First-principles data

crystal, symmetry, case, theory, remark, result, lab value
thallous oxide, -, "neutral O-site vacancy in a sheet, 36-atom supercell", r2SCAN+D3(BJ)-ATM, -, total magnetization of the cell 0.000 Bohr magnetons; largest local spin magnetic moment μ_spin 0.000 Bohr magnetons, -
Ti2InC MAX phase, -, -, r2SCAN, -, length of lattice vector a 3.135 Å; cell parameter along the c axis 14.14 Å, "a = 3.13, c = 14.06 Å (MAX phase)"
cupric sulfide, Cmcm, -, LDA, -, density of states N(E) averaged over approximately EF ± 0.4 eV 0.292 states/eV per atom, -
cassiterite (stannic oxide), -, -, optB86b-vdW, -, calculated widest DOS gap near the Fermi level EF 1.092 eV; calculated HOMO-LUMO gap 1.092 eV, "optical gap = 3.63 eV (powder, diffuse reflectance)"
CdHgTe2, R3m, "(11-20) surface, 9.4 Å film", PBEsol, doubtful: it includes the strain energy of another functional's geometry, specific surface energy 0.23 J m-2, -
HfSiC2(11-20), R3m, film 8.2 angstroms in thickness, PBEsol, -, specific surface energy 1.65 J m-2, -
Sn3Ge6Se2S4Te3, Cm, -, PBE, -, mixing energy relative to SnGe2Se2Te and SnGe2S2Te in the P3m1 structure 0.481 meV per atom, -
NbSSe, R3m, "freestanding sheet, 4-layer", PBE+D3(BJ), doubtful, workfunction 5.83 eV, -
AlIn3S6, R3, "Pb substituting for Al, 1 in 4", PBE0, -, calculated HOMO-LUMO gap 0.722 eV; total magnetization of the cell 1 Bohr magnetons; largest local spin magnetic moment μ_spin 0.153 Bohr magnetons, -
Hf4CrN5, I4/m, "N-site P (next to 2 Cr and 4 Hf), 1 out of 15", PBEsol, -, length of lattice vector a 7.107 Å; cell parameter along the c axis 4.472 Å; average distance from the impurity site to the 6 nearest atoms 2.402 Å; relative change in volume per atom 3.799 %, -
Al, Fm-3m, "(001) surface, 16.1 Å film", LDA, doubtful, density of states N(E) averaged over approximately EF ± 0.2 eV 0.482 states/eV per atom, -
TaNb2Co3Ge2Si, Amm2, -, SevenNet-l3i5 (machine-learned potential), -, ΔHf -0.50 eV/atom, -
YCo3Ni2, Cmmm, -, r2SCAN, -, density of states N(E) averaged over approximately EF ± 0.4 eV 0.898 states/eV per atom; spin polarization near EF -67.63 %; largest local spin magnetic moment μ_spin 1.742 Bohr magnetons, -
fcc ruthenium metal, -, -, PBE, -, density of states N(E) averaged over approximately EF ± 0.4 eV 0.981 states/eV per atom, -
gamma-GaSe, R3m, "neutral Se vacancy (site 2 of 2), 52-atom cell", PBE+D3(BJ), -, mean outward NN displacement Δr around the defect -0.328 Å; largest displacement magnitude among host-lattice atoms 0.385 Å, -
IrPdGe, P4/nmm, -, PBEsol, doubtful: it includes the strain energy of another functional's geometry, ΔHf -0.24 eV/atom, -
ZrS, P63/mmc, "(10-10) surface, 5.8 Å film", r2SCAN, -, specific surface energy 1.05 J m-2, -
tungsten disulphide, -, "S-site As in a sheet, x_As = 7.14%", PBE, -, workfunction 5.76 eV, -
stannous oxide, -, "O-site F in a sheet, x_F = 5.56%", PBE, -, workfunction 2.65 eV, -
fcc gold(311), -, film 12.5 angstroms in thickness, PBE, -, density of states N(E) averaged over approximately EF ± 0.2 eV 0.306 states/eV per atom, -
CsCNO(001), Pnma, film 11.2 angstroms in thickness, PBE+D4, doubtful: it includes the strain energy of another functional's geometry, specific surface energy 0.15 J m-2, -
RuPdGe2, P2_1, -, PET-OMat-S (machine-learned potential), -, volume 15.0 Å^3/atom, -
HfPtSe4, P-3m1, "neutral Pt antisite on the Se site (next to 3 Hf), 24-atom cell, μi = μi(pure element)", SevenNet-l3i5 (machine-learned potential), doubtful: it includes the strain energy of another functional's geometry, E_form 2.02 eV, -
Zn2La, Fd-3m, "Zn-site Al, x_Al = 6.25%", WC, -, density of states N(E) averaged over approximately EF ± 0.4 eV 0.535 states/eV per atom, -
Mg2Zn5CdO8, Pm, -, r2SCAN, -, volume 12.4 Å^3/atom, -
Ru2FeSn, Fm-3m, -, MACE-MPA-0 (machine-learned potential), -, ΔHf 0.00 eV/atom, -
moissanite-6H (carborundum), -, -, LAK, -, calculated widest DOS gap near the Fermi level EF 2.834 eV; calculated HOMO-LUMO gap 2.834 eV, band gap = 3.02 eV (6H)
ZrSSe, P3m1, "freestanding sheet, 2-layer", PBE+D3(BJ), -, hole conductivity effective mass (directional harmonic mean) 0.211 m0, -
tetragonal tungsten silicide, -, "neutral C interstitial, 27-atom supercell", RPBE, -, density of states N(E) averaged over approximately EF ± 0.4 eV 0.153 states/eV per atom, -
SnSi3O8, C2, -, PBEsol, doubtful, hole conductivity effective mass (directional harmonic mean) 4.074 m0, -
antifluorite diiridium phosphide, -, "neutral O interstitial, 24-atom cell, P-rich growth conditions", r2SCAN, -, E_form 2.01 eV, -
InGaAlN3(001), P2_1, film 4.9 angstroms in thickness, LDA, -, ionization potential (IP) 6.07 eV, -